Simulation summary

Q: What does GGA-PBEsol give for beta-MoGe2 (space group I4/mmm)?
A: The volume per atom is 14.8 A^3/atom.
Experiment gives MoGe2 (Pnma) a volume of 15.65 Å³/atom (diffraction).

Q: What does GGA-PBEsol give for TaCo (space group Pm-3m, cubic) (remark: not the ground state)?
A: The volume per atom is 14.0 A^3/atom.

Q: What does GGA-PBEsol give for AgCuAlGaSe2Te2 (space group C2, monoclinic) (SL with (m, n) = (1, 1))?
A: The volume per atom is 25.5 A^3/atom.

Q: What does PET-OMAD-S (machine-learned potential) give for IrGeP (space group Pmn21, orthorhombic)?
A: The volume per atom is 15.6 A^3/atom.

Task: estimate the HSE result for Ti2Cu3 (space group I4/mmm, tetragonal) (remark: doubtful).
Answer: volume per atom 13.9 A^3/atom
Experimentally, it has a volume of 13.77 Å³/atom (diffraction).

Q: What does r²SCAN give for Nb4Cr2IrRh (space group P4/mmm, tetragonal) (SL with (m, n) = (2, 2))?
A: The volume per atom is 15.3 A^3/atom.

Task: estimate the PET-OMat-S (machine-learned potential) result for Ba2Sr2SeSTe2 (space group Pm, monoclinic) (SL with (m, n) = (2, 2)).
Answer: volume per atom 37.0 A^3/atom

Task: estimate the AM05 result for AuIn (space group P63/mmc, hexagonal).
Answer: volume per atom 21.9 A^3/atom

Q: What does HSE give for MgZnSi (space group Pmmn, orthorhombic) (SL with (m, n) = (2, 2))?
A: The volume per atom is 19.1 A^3/atom.

Q: What does MACE-MPA-0 (machine-learned potential) give for Ti2Ni3 (space group I4/mmm, tetragonal)?
A: The volume per atom is 13.1 A^3/atom.

Task: estimate the GGA-PBEsol result for Ba4CuAuAs2 (space group P4/mmm) (1 + 1 superlattice).
Answer: volume per atom 29.9 A^3/atom

Q: What does PET-OMat-S (machine-learned potential) give for MnCoSi (space group Pnma, orthorhombic)?
A: The volume per atom is 11.9 A^3/atom.
When MnCoSi (Pnma) is measured, the volume is 12.34 Å³/atom (diffraction).